Computed values

According to r²SCAN+U, Sr4Mn2O7 (P2_1/c) has a second-order elastic constant C11 of 219 GPa, a second-order elastic constant C12 of 65.7 GPa, a second-order elastic constant C13 of 72.9 GPa, a second-order elastic constant C22 of 165 GPa, a second-order elastic constant C23 of 63.3 GPa and a second-order elastic constant C33 of 180 GPa. According to r2SCAN, BaMg2V2O8 (I4_1/acd) has a pressure coefficient of the band gap dE_g/dP of 14.4 meV/GPa, a computed hydrostatic deformation potential of the gap (dE_g/dlnV) of -1.34 eV, a computed volume deformation potential of the minimum direct band gap of -1.64 eV and a bulk modulus under hydrostatic loading of 92.8 GPa. According to r2SCAN, BaLa2Ir (R3m) has a number of electrons in occupied 5d states per Ir atom of 8.0 and an EF-referenced center of mass of the occupied Ir 5d partial DOS of -2.80 eV. At the r²SCAN+rVV10 level, Cu2P8Se3Br2 (Pbcm) shows an in-plane conduction-band effective mass of 0.88 m0, an n-type DOS effective mass of 0.82 m0, a conduction band effective density of states Nc at 300 K of 1.9e+19 per cm³, a spacing of the two lowest CBs of 0.01 eV, a hole mass of 2.7 m0 and an in-plane effective mass of holes of 2.1 m0. According to r2SCAN, Sr2Pt3Ga4Ge (P-4m2) has an interband contribution to ε2 at 0.5 eV of 62, an interband contribution to ε2 at 0.75 eV of 38, an interband contribution to ε2 at 1 eV of 33, an interband contribution to ε2 at 1.25 eV of 30, an interband contribution to ε2 at 1.5 eV of 28 and an interband contribution to ε2 at 2 eV of 18. At the HSE06 level, Cs3PbU3Se8 (R-3m) shows a computed lowest direct bandgap of 0.86 eV. At the HSE06 level, Ba2Cu2RhF12 (P-1) shows a computed lowest direct bandgap of 0.82 eV. At the r2SCAN level, Ca2Fe2As2N (C2/m) shows a mean atomic volume of 17.8 Å³ per atom. At the r2SCAN level, Ta2NiAl3 (R-3m) shows an interband contribution to ε2 at 3 eV of 16 and an interband contribution to ε2 at 5 eV of 11. At the r2SCAN level, Fe2Ni5 (C2/c) shows a principal component of the electric field gradient at the iron site of 0.81 ×10²¹ V/m² and a Fe quadrupolar asymmetry parameter ηQ of 0.95. According to r²SCAN+rVV10 shifted to the HSE06 gap, HgCr2O7 (P3_2) has an index of refraction at 589 nm for light polarized perpendicular to the c-axis of 2.40 and a refractive index n in the crystallographic c direction at λ = 589 nm of 2.36. According to r2SCAN, La2Pd6AsP (Pmmn) has a volume-specific absorption cross-section σ_abs/V of a small sphere in H₂O (400–700 nm) of 19 μm²/μm³ and a volume-specific absorption cross-section σ_abs/V of a small sphere in H₂O (700–1350 nm) of 6.7 μm²/μm³. At the r2SCAN level, LaIn3 (P6_3/mmc) shows an average Bader charge of La of 1.26 e and an average Bader charge of In of -0.42 e. According to r2SCAN, sarcopside-type Mg3(PO4)2 has a pressure coefficient of the band gap dE_g/dP of 63.0 meV/GPa, a computed hydrostatic deformation potential of the gap (dE_g/dlnV) of -5.65 eV, a computed volume deformation potential of the minimum direct band gap of -5.65 eV and a bulk modulus under hydrostatic loading of 89.6 GPa. As measured, it has a bulk modulus of 81.6 GPa (chopinite (Mg-sarcopside), Mg3(PO4)2-II, powder, 300 K, synchrotron energy-dispersive XRD). According to r²SCAN shifted to the HSE06 gap, Ba2LaOsO6 (Fm-3m) has a coefficient of direct absorption for 589 nm light of 0.00 per μm and a η_max of an ideal 0.5 μm thick solar cell (direct transitions only) of 5.0 %. At the r2SCAN level, Sr2OsN2 (C2/m) shows a nearest-neighbour Os–N distance of 1.86 angstrom and a nearest-neighbour Sr–N distance of 2.53 angstrom. At the r2SCAN level, SrLaAl (P6_3/mmc) shows a Re(ε) at 633 nm of -4.6 and an ε2 at 633 nm of 19. According to r2SCAN, LiPdH (P4/mmm) has an unscreened Drude plasma energy of 5.86 eV, a lowest unscreened intraband plasma energy over electric-field directions of 5.46 eV, an interband threshold energy Eib of 1.46 eV, an opaque-surface solar absorptance α_sol of 44 %, a luminous transmittance of a 10 nm thick film of 45 % and a spectral width of the indefinite-permittivity range of 0.00 eV. At the r2SCAN level, Ti4Mo2Au3C3 (C2/c) shows a mean atomic volume of 13.8 Å³ per atom. According to r2SCAN, Sc4FeRu (P4/mmm) has a mean atomic volume of 19.6 Å³ per atom. According to r²SCAN+rVV10, Rb5GaI6 (C2/m) has a number of electrons in occupied 4p states per Rb atom of 6.0, a centre of gravity of the occupied Rb 4p states with respect to the top of the valence band of -10.01 eV, a number of electrons in occupied 4s states per Ga atom of 2.0, a centre of gravity of the occupied Ga 4s states with respect to the top of the valence band of -3.06 eV, a number of electrons in occupied 4p states per Ga atom of 1.0 and a number of electrons in occupied 5p states per I atom of 5.7. According to r2SCAN, Sr2Pd2Zn (Immm) has a N(EF) of 0.46 per eV per atom. At the r²SCAN+rVV10 level, SrSeS2 (C2/c) shows an average Bader charge of Sr of 1.55 e, an average Bader charge of Se of 0.13 e and an average Bader charge of S of -0.84 e. According to r2SCAN, RuAuZn2 (P4/mmm) has a Ru 4d partial density of states at the Fermi level per eV per Ru atom of 1.62, an Au 5d partial density of states at the Fermi level per eV per Au atom of 0.064 and a Zn 3d partial density of states at the Fermi level per eV per Zn atom of 0.030.